Q: What does rVV10 give for Mo$_3$CrO$_{12}$ (space group Pm) (-0.5% uniaxial deformation along [010])?
A: The lattice constant a is 3.995 Å, the lattice constant b is 3.631 Å, the lattice constant c is 13.98 Å, the density is 4.355 g/cm³, the mean distance to the nearest neighbour is 1.746 Å and the shortest distance from O to its first shell of neighbours is 1.579 Å.

Task: estimate the PBE result for TiZrN (space group Cmmm) (-1% uniaxial deformation along [010]).
Answer: lattice constant a 7.047 Å, lattice constant b 7.596 Å, lattice constant c 3.183 Å, density 5.969 g/cm³, mean distance to the nearest neighbour 2.154 Å and shortest distance from N to its first shell of neighbours 2.120 Å

Experiment gives unstrained AgCl (Fm-3m) a = 5.55 Å. Experiment gives unstrained AgCl (cerargyrite, Fm-3m) a density of 5.6 g/cm³.
Q: What does PBE give for rock-salt AgCl (space group Fm-3m) (-2% biaxial strain in the (111) plane)?
A: The lattice constant a is 5.588 Å, the density is 5.464 g/cm³, the mean distance to the nearest neighbour is 2.794 Å, the shortest distance from Ag to its first shell of neighbours is 2.794 Å, the longest distance from Ag to its first shell of neighbours is 2.794 Å and the strain normal to the (111) plane is 2.985 %.

Q: What does PBEsol give for NiPtGeSi (space group Pmn2$_1$) (-1.5% uniaxial deformation along [010])?
A: The lattice constant a is 3.543 Å, the lattice constant b is 5.427 Å, the lattice constant c is 5.846 Å, the density is 10.47 g/cm³, the mean distance to the nearest neighbour is 2.400 Å and the shortest distance from Ni to its first shell of neighbours is 2.381 Å.

Task: estimate the PBE+D3(BJ) result for HfSSe (space group P2/m) (+3% biaxial strain in the (100) plane).
Answer: lattice constant a 5.882 Å, lattice constant b 3.767 Å, lattice constant c 6.509 Å, density 6.668 g/cm³, mean distance to the nearest neighbour 2.603 Å and shortest distance from Se to its first shell of neighbours 2.682 Å

Q: What does PBE give for InAlAsSb (space group Pm)?
A: The lattice constant a is 6.186 Å, the lattice constant b is 4.371 Å, the lattice constant c is 8.762 Å, the density is 4.745 g/cm³, the mean distance to the nearest neighbour is 2.603 Å and the β of the conventional cell is 90.05 °.

Q: What does PBE+U give for MgCoCrO₄ (space group Pnma)?
A: The lattice constant a is 8.716 Å, the lattice constant b is 2.878 Å and the lattice constant c is 10.35 Å.

Q: What does PBEsol give for Mo$_2$WN$_3$ (space group P$\bar{3}$m1) ((0001)-plane biaxial strain: +3%)?
A: The lattice constant a is 2.915 Å, the lattice constant c is 16.76 Å, the density is 11.25 g/cm³, the mean distance to the nearest neighbour is 2.180 Å, the shortest distance from N to its first shell of neighbours is 2.175 Å and the longest distance from N to its first shell of neighbours is 2.205 Å.

Task: estimate the PBEsol result for Co2AgPd (space group P2/m).
Answer: lattice constant a 4.576 Å, lattice constant b 2.656 Å, lattice constant c 4.605 Å, density 10.45 g/cm³, mean distance to the nearest neighbour 2.646 Å and β of the conventional cell 109.5 °

Task: estimate the PBE result for Si2CGe (space group R3m).
Answer: lattice constant a 3.447 Å, lattice constant c 17.91 Å, density 3.807 g/cm³, mean distance to the nearest neighbour 2.044 Å, shortest distance from C to its first shell of neighbours 1.913 Å and longest distance from C to its first shell of neighbours 2.061 Å

Task: estimate the PBEsol result for Mn$_4$TaSc (space group P$\bar{6}$m2) ((0001)-plane biaxial strain: +1.6%).
Answer: lattice constant a 4.848 Å, lattice constant c 7.745 Å, density 9.387 g/cm³, mean distance to the nearest neighbour 2.500 Å, shortest distance from Sc to its first shell of neighbours 2.781 Å and longest distance from Sc to its first shell of neighbours 2.961 Å

Q: What does PBEsol give for Mo$_2$WZrN$_4$ (space group P2/m) ((010)-plane biaxial strain: -2%)?
A: The lattice constant a is 4.876 Å, the lattice constant b is 2.948 Å, the lattice constant c is 5.628 Å, the density is 10.73 g/cm³, the mean distance to the nearest neighbour is 2.150 Å and the shortest distance from N to its first shell of neighbours is 2.113 Å.

Task: estimate the PBE result for Al$_2$AsSb (space group P$\bar{4}$m2) ((001)-plane biaxial strain: +2%).
Answer: lattice constant a 4.317 Å, lattice constant c 5.865 Å, density 3.808 g/cm³, mean distance to the nearest neighbour 2.580 Å, shortest distance from As to its first shell of neighbours 2.548 Å and longest distance from As to its first shell of neighbours 2.548 Å

Q: What does r2SCAN give for Zn$_5$S$_3$Se$_2$ (space group Cm) (+3% uniaxial deformation along [001])?
A: The lattice constant a is 12.92 Å, the lattice constant b is 3.862 Å, the lattice constant c is 9.811 Å, the density is 4.572 g/cm³, the mean distance to the nearest neighbour is 2.369 Å and the shortest distance from S to its first shell of neighbours is 2.345 Å.

Experimentally, unstrained TlLaMg (P-62m) has a = 7.813, c = 4.778 Å (diffraction).
Q: What does PBEsol give for TlLaMg (space group P$\bar{6}$2m) (-1.6% uniaxial deformation along [11$\bar{2}$0])?
A: The lattice constant a is 7.738 Å, the lattice constant c is 4.810 Å, the density is 7.416 g/cm³, the mean distance to the nearest neighbour is 3.079 Å, the shortest distance from Mg to its first shell of neighbours is 2.963 Å and the longest distance from Mg to its first shell of neighbours is 3.757 Å.

When unstrained BN (hexagonal B12) is measured, the density is 2.25 g/cm³ (X-ray density). When unstrained BN (α, hexagonal, P-6m2) is measured, a = 2.504, c = 6.661 Å.
Q: What does r²SCAN+rVV10 give for BN (space group P$\bar{6}$m2) ((0001)-plane biaxial strain: +3%)?
A: The lattice constant a is 2.577 Å, the lattice constant c is 6.457 Å, the density is 2.219 g/cm³, the mean distance to the nearest neighbour is 1.488 Å, the shortest distance from N to its first shell of neighbours is 1.488 Å and the longest distance from N to its first shell of neighbours is 1.488 Å.

Task: estimate the PBE+D3(BJ) result for Ga$_4$Te$_2$SeS (space group P3m1).
Answer: lattice constant a 3.903 Å, lattice constant c 16.02 Å, density 5.067 g/cm³ and mean distance to the nearest neighbour 2.503 Å

Task: estimate the r2SCAN result for ZrTi4Nb3N8 (space group R3m) (at 10 GPa).
Answer: lattice constant a 3.031 Å, lattice constant c 60.03 Å, density 7.024 g/cm³, mean distance to the nearest neighbour 2.127 Å, shortest distance from Nb to its first shell of neighbours 2.180 Å and longest distance from Nb to its first shell of neighbours 2.195 Å

Task: estimate the PBEsol result for Ag5In3Sb4 (space group Pmm2).
Answer: lattice constant a 4.118 Å, lattice constant b 4.139 Å, lattice constant c 16.00 Å, density 8.347 g/cm³, mean distance to the nearest neighbour 2.944 Å and shortest distance from Ag to its first shell of neighbours 2.877 Å

When Sb (R-3m) is measured, a = 4.307, c = 11.273 Å (trigonal) and the density is 6.697 g/cm³ (α (rhombohedral), 299 K).
Task: estimate the PBEsol result for rhombohedral Sb (space group R-3m).
Answer: lattice constant a 4.314 Å, lattice constant c 11.03 Å, density 6.826 g/cm³ and mean distance to the nearest neighbour 2.920 Å

Task: estimate the PBE result for Zr$_2$HfSiO$_8$ (space group P$\bar{4}$m2) (at a pressure of 16 GPa).
Answer: lattice constant a 3.433 Å, lattice constant c 10.31 Å, density 7.066 g/cm³, mean distance to the nearest neighbour 1.973 Å and mean distance from the Si site to its 4 nearest neighbours 1.896 Å

Q: What does PBEsol give for Zn$_2$MgO$_3$ (space group Cmc2$_1$)?
A: The lattice constant a is 3.262 Å, the lattice constant b is 16.84 Å, the lattice constant c is 5.182 Å, the density is 4.740 g/cm³, the mean distance to the nearest neighbour is 1.969 Å and the shortest distance from Zn to its first shell of neighbours is 1.972 Å.

Q: What does PBEsol give for NbTa$_3$Hf$_2$N$_6$ (space group P$\bar{6}$m2)?
A: The lattice constant a is 2.992 Å, the lattice constant c is 16.60 Å, the density is 13.89 g/cm³ and the mean distance to the nearest neighbour is 2.197 Å.

Task: estimate the PBE result for V$_2$STe$_2$ (space group P3m1) ((0001)-plane biaxial strain: -2.4%).
Answer: lattice constant a 3.726 Å, lattice constant c 8.910 Å, density 6.032 g/cm³, mean distance to the nearest neighbour 2.485 Å, shortest distance from V to its first shell of neighbours 2.151 Å and longest distance from V to its first shell of neighbours 2.708 Å